{"formula": "Mg2LiNaF6", "sg": "Amm2, no. 38", "case": "under biaxial strain of +2% in the (100) plane", "xc": "PBEsol+D3", "strain energy per atom [meV atom⁻¹]": 3.463, "avg. in-plane stress (+ = tension) [GPa]": 2.488}
{"formula": "AlFe3Si", "sg": "Pm-3m, no. 221", "xc": "DFT-PBEsol", "magnetic moment [Bohr magnetons per atom]": 0.98}
{"formula": "FeMn2Te3", "sg": "R-3c, no. 167", "xc": "DFT-PBEsol", "remark": "doubtful", "a [angstrom]": 7.105, "c [angstrom]": 15.63, "mean nearest-neighbour distance [angstrom]": 2.631, "shortest Te nearest-neighbour distance [angstrom]": 2.680, "longest center-to-vertex distance in the Te coordination polyhedron [angstrom]": 2.739}
{"formula": "NbVO4", "sg": "Cmmm, no. 65", "case": "under 4 GPa pressure", "xc": "DFT (r2SCAN)", "DOS within ~0.2 eV of EF [states/eV per atom]": 0.405, "spin polarization near the Fermi level [%]": 81.25, "maximum atom-resolved spin moment [μB]": 1.595}
{"formula": "Ga4In3P7", "sg": "R3m, no. 160", "xc": "PET-OMat-S (machine-learned potential)", "ΔEf [eV per atom]": -0.31}
{"formula": "NiRu3", "sg": "P-6m2, no. 187", "xc": "DFT-PBEsol", "ΔEf [eV per atom]": 0.07}
{"formula": "AuInSe2", "sg": "P3m1", "xc": "DFT-PBEsol", "ΔEf [eV per atom]": -0.21}
{"formula": "SnSi5C4Ge2", "sg": "Cm", "case": "+0.75% biaxial strain in the (010) plane", "xc": "DFT-PBEsol", "average volume per atom [Å^3/atom]": 14.4}
{"formula": "AlTaTi2C2", "sg": "P63/mmc, no. 194", "case": "under biaxial strain of -1.2% in the (0001) plane", "xc": "DFT-PBEsol", "average volume per atom [Å^3/atom]": 12.5}
{"formula": "AlNbTiC", "sg": "P-3m1, no. 164", "case": "under biaxial strain of +0.75% in the (0001) plane", "xc": "DFT-PBEsol", "a [angstrom]": 3.086, "c [angstrom]": 13.71, "ρ [g cm⁻³]": 5.279, "mean nearest-neighbour distance [angstrom]": 2.319, "shortest Ti nearest-neighbour distance [angstrom]": 2.109, "longest center-to-vertex distance in the Ti coordination polyhedron [angstrom]": 2.109}
{"formula": "SnGe2SiO8", "sg": "P3, no. 143", "xc": "MACE-MPA-0 (machine-learned potential)", "average volume per atom [Å^3/atom]": 19.0}
{"formula": "rhombohedral yttrium oxyfluoride", "case": "C2/m starting geometry", "xc": "GW (G0W0 from PBE)", "calculated E_gap [eV]": 7.11, "measured": "band gap 7.2 eV (powder)"}
{"formula": "Ni3Pd4Co3", "sg": "Cm, no. 8", "case": "uniaxial strain ε = -2.4% along [100]", "xc": "DFT-PBEsol", "a [angstrom]": 15.43, "lattice constant b [angstrom]": 2.634, "c [angstrom]": 6.191, "ρ [g cm⁻³]": 10.58, "mean nearest-neighbour distance [angstrom]": 2.479, "shortest Ni nearest-neighbour distance [angstrom]": 2.418}
{"formula": "ZrSi2N4", "sg": "R3m", "case": "+3.6% biaxial strain in the (0001) plane", "xc": "DFT-PBEsol", "average volume per atom [Å^3/atom]": 10.4}
{"formula": "Mn3O4", "sg": "I41/amd", "case": "+1% biaxial strain in the (100) plane", "xc": "SevenNet-0 (machine-learned potential)", "remark": "not the ground state", "average volume per atom [Å^3/atom]": 12.1, "measured": "unstrained Mn3O4 (I41/amd): volume 11.21 Å³/atom (diffraction)"}
{"formula": "AlInHgTe4", "sg": "I-4, no. 82", "xc": "PET-OMAD-S (machine-learned potential)", "ΔEf [eV per atom]": -0.30}